First-principles data

CuSeO3 (P-1); r2SCAN+D3(BJ) (remark: not the ground state); mean atomic volume 13.8 Å3/atom [experiment: CuSeO3 (P21/c): volume = 13.36 Å³/atom (diffraction)]
trigonal WTaSe₂Te₂ (P3m1); r2SCAN+rVV10; mean atomic volume 24.0 Å3/atom
tetragonal intermetallic Mg₂HfZr₇Zn₂ (I4mm); MS1; mean atomic volume 21.7 Å3/atom
tetragonal ZnPdLa₂As₂O₂ (P4̄m2), +1.6% (110) biaxial strain; MACE-MPA-0 (machine-learned potential); mean atomic volume 18.8 Å3/atom
NaZr2BiTe2 (R-3m), at 3 GPa; HSE06 hybrid DFT; mean atomic volume 26.3 Å3/atom
GaAl2As3 (I-4m2); GFN1-xTB (tight binding); mean atomic volume 22.4 Å3/atom
ZrRuAg2 (I4/mmm); BEEF-vdW; mean atomic volume 17.6 Å3/atom
tetragonal Sb₂CrO₂Te₃ (I4/mmm); DFT (PBEsol); mean atomic volume 20.6 Å3/atom
rhombohedral sodium lanthanum bismuth oxide (NaLaBi₂O₆) (R3); DFT (PBEsol); mean atomic volume 15.4 Å3/atom
orthorhombic InMgNO (Pmc2₁); HISS+SOC; mean atomic volume 13.6 Å3/atom
tetragonal intermetallic VCuGa₂ (P4/mmm); HSE06 hybrid DFT; mean atomic volume 13.5 Å3/atom
half-Heusler PtTiGe, +1.5% (110) biaxial strain; mBEEF; mean atomic volume 17.5 Å3/atom
rhombohedral intermetallic TaIrPtAl (R3m); MACE-MPA-0 (machine-learned potential) (remark: doubtful: it relaxed to a cell whose proportions differ from the given one's by over 8%); mean atomic volume 16.0 Å3/atom
hexagonal yttrium rhodium boride (YRh₃B₂) (P6/mmm); r2SCAN meta-GGA; mean atomic volume 13.1 Å3/atom
tetragonal hafnium silicide (Hf₃Si) (I4/mmm); SevenNet-0 (machine-learned potential); mean atomic volume 19.7 Å3/atom
orthorhombic scandium bismuth antimonide (Sc₄BiSb₃) (Cmmm); HSE06 hybrid DFT; mean atomic volume 25.7 Å3/atom
hexagonal intermetallic PtAu (P6₃/mmc); HISS; mean atomic volume 16.2 Å3/atom
cubic intermetallic ZrNbAl₄ (F4̄3m), +0.5% (001) biaxial strain; HSE06 hybrid DFT; mean atomic volume 16.7 Å3/atom
Bi3AsSe6 (R3m); MACE-MPA-0+D3(BJ) (machine-learned potential); mean atomic volume 26.7 Å3/atom
InGa5As6 (P31m), -1.5% uniaxial strain along [11-20]; DFT (PBEsol); mean atomic volume 23.3 Å3/atom
tetragonal intermetallic Ga₂Al (P4/mmm); DFT (PBEsol); mean atomic volume 17.7 Å3/atom
tetragonal Al₃NAs₂ (I4̄m2), at a pressure of 8 GPa; r2SCAN meta-GGA; mean atomic volume 16.5 Å3/atom
tetragonal intermetallic Mg₃Ca (I4/mmm); r2SCAN meta-GGA; mean atomic volume 26.9 Å3/atom
hexagonal intermetallic RbAu₅ (P6/mmm); r2SCAN+SOC; mean atomic volume 21.8 Å3/atom [experiment: volume = 21.30 Å³/atom (diffraction)]